Compound  Space group  System  measured  Method  Remark  Result
L12 MnNi3  Pm-3m  -1% uniaxial strain along [001]  unstrained MnNi3 (ordered fcc, Pm-3m): band gap = 0 eV (metallic, no gap)  TM  -  calculated bandgap 0.00 eV
Hf2GaN  R3m  at 7.5 GPa  -  PBEsol  -  average volume per atom 14.6 Å^3/atom
Pt3TeS2Se3  Cm  uniaxial strain ε = -1% along [010]  -  vdW-DF3-opt1  -  calculated bandgap 0.00 eV
Ga3AlP4  P3m1  under +5.4% shear between [0001] and [1-100]  -  EV93  -  calculated bandgap 1.71 eV
Rb2K2CsF5  C2/m  uniaxially strained by -3% along [001], zero transverse strain  -  HSE06  -  calculated minimum direct band gap 7.919 eV
Ag2CuSr3As3  R32  -  -  v2-sregTM  -  density of states within about 0.2 eV of the Fermi energy 0.191 states/eV per atom
NiTiAl2  P3m1  -  -  optB88-vdW  -  average volume per atom 14.8 Å^3/atom
Li2K2SeTe  P4mm  -  -  LDA  -  static k value 8.3
AlNbO4  I41md  +2.25% shear strain between [001] and [100]  -  HSE12s  -  calculated minimum direct band gap 4.058 eV; strain energy 2.136 meV atom⁻¹; shear stress 2.998 GPa
InSn2  C2/m  -  -  r2SCAN+D3(BJ)-ATM  -  average volume per atom 26.6 Å^3/atom
YCuAu2  P4/mmm  -  -  HSE06  -  minimum optical phonon frequency ω_min at the Γ point (imaginary modes negative) 23.14 cm-1
Ba4CaTe5  R-3m  -  -  PET-OMat-S (machine-learned potential)  -  minimum optical phonon frequency ω_min at the Γ point (imaginary modes negative) 33.22 cm-1; κl,avg (300 K) 2.546 W/m-K; lattice thermal conductivity κ⊥ (normal to c) at 300 K 2.509 W/m-K; κph ∥ c at 300 K 2.619 W/m-K; average lattice thermal conductivity of the isotopically pure crystal at 300 K 2.580 W/m-K
Pb3CdSe2STe  Cm  -  -  HSE06  -  ΔEf -0.48 eV atom⁻¹
AlGa4TlP6  P3m1  -  -  PBEsol  -  average volume per atom 21.2 Å^3/atom
V4S3O3  C2  -  -  PBEsol  without LO-TO splitting  highest-frequency Γ mode without LO–TO splitting 559 cm-1
gallium monoarsenide  P42/mnm  -  GaAs (F-43m): highest zone-centre phonon = 268.2 cm⁻¹ (far-infrared ellipsometry)  PBEsol  without LO-TO splitting  highest-frequency Γ mode without LO–TO splitting 279 cm-1
MgHfPtZn  F-43m  at 15 GPa  -  HSE06  -  average volume per atom 15.5 Å^3/atom
TiCu2Ge  P4/mmm  -  -  PBEsol  -  compression modulus 148 GPa
MnLaAs  P4/nmm  -  -  BEEF-vdW  -  ΔEf -0.67 eV atom⁻¹
RbMgAgTe2  I-4m2  on the lattice of CsMgAgTe2  -  HSE06  -  calculated minimum direct band gap 2.208 eV
ZnNb2Sc  P4/mmm  -  -  PBEsol+DMFT  -  largest long-lived d-shell local moment in the paramagnetic state 0.177 Bohr magnetons; instantaneous d-shell moment (maximum over sites) 1.781 Bohr magnetons; quasiparticle mass enhancement 1.122
chalcopyrite cadmium germanium diphosphide  -  -3% equibiaxial strain in (110)  unstrained CdGeP2 (chalcopyrite, I-42d): band gap = 1.72 eV  r2SCAN+D3(BJ)  -  calculated bandgap 1.21 eV
Ga3P2As  Pmn21  -  -  HISS  -  calculated minimum direct band gap 2.287 eV
HgMgTe2  Pmn21  at a pressure of 2 GPa  -  r2SCAN  -  average volume per atom 33.0 Å^3/atom
Bi3SbTe6  Cm  -  -  rVV10  -  highest zone-center phonon frequency of the computed cell 144.2 cm-1; excess enthalpy over a mechanical mixture of P-3m1 Sb2Te3 and P-3m1 Bi2Te3 0.94 meV atom⁻¹
PtRuCaSi2  I-4m2  -  -  LDA  -  ΔEf -0.93 eV atom⁻¹
RuNbAs  F-43m  -  -  PBEsol  without LO-TO splitting  highest-frequency Γ mode without LO–TO splitting 248 cm-1
Ir7Ta  Fm-3m  -  -  BEEF-vdW  -  density of states within about 0.2 eV of the Fermi energy 0.852 states/eV per atom; GH 197.6 GPa; modulus of elasticity (Hill average) 490.8 GPa; elastic modulus C11 522.6 GPa; elastic modulus C12 214.2 GPa; elastic modulus C44 233.2 GPa
ditin trioxide  C2/m  -  -  evGW0@r2SCAN  -  calculated bandgap 2.60 eV
NbTaP2  Pmm2  -  -  optPBE-vdW  -  average volume per atom 16.2 Å^3/atom
PbSnSi2O8  Cmmm  -  -  LDA  -  ΔEf -2.17 eV atom⁻¹
zirconium sulfocarbide MAX phase  -  -3% equibiaxial strain in (10-10)  unstrained Zr2CS (P63/mmc): volume = 15.12 Å³/atom (diffraction)  PBEsol  -  average volume per atom 14.5 Å^3/atom